DFT results

Compound & Space group & Theory & Cell volume per atom [Å^3/atom] & experimental value \\
\hline
Al$_{2}$PAs & P3m1 & GFN1-xTB (tight binding) & 21.4 & - \\
Sn$_{4}$Ge$_{2}$HfSiO$_{16}$ & Fmmm & MACE-MPA-0 (machine-learned potential) & 11.3 & - \\
CoAgCu$_{2}$ & P3m1 & PET-OMat-S (machine-learned potential) & 13.2 & - \\
barium metatantalate & Pbam & SevenNet-l3i5 (machine-learned potential) & 14.3 & - \\
orthorhombic MnP & Pnma & PET-OMat-S (machine-learned potential) & 12.1 & volume 12.34 Å³/atom (diffraction) \\
PtAsF & P3m1 & rev-vdW-DF2 & 16.7 & - \\
ZrTiS$_{4}$ & P2$_{1}$/m & PBE & 19.2 & - \\
In2GaAsSb2 & Imm2 & PBE & 31.9 & - \\
tellurium & P3$_{1}$21 & SCAN & 33.7 & volume 33.94 Å³/atom (diffraction) \\
Sr$_{2}$SeS & P4/mmm & MS2 & 29.1 & - \\
SiGe & R-3m & CHGNet 0.3.0 (machine-learned potential) & 22.0 & - \\
Ga$_{3}$AlP$_{2}$As$_{2}$ & Pm & optB88-vdW & 22.3 & - \\
Mn2SO3 & Pmc21 & PBEsol & 12.1 & - \\
Ta2GeSi3 & C2 & PBE & 15.2 & - \\
tetragonal BaNi2As2 & I4/mmm & PBE & 20.5 & - \\
orthorhombic tridymite (silicon dioxide) & C222$_{1}$ & non-SCC DFTB (tight binding) & 13.9 & volume 15.08 Å³/atom (diffraction) \\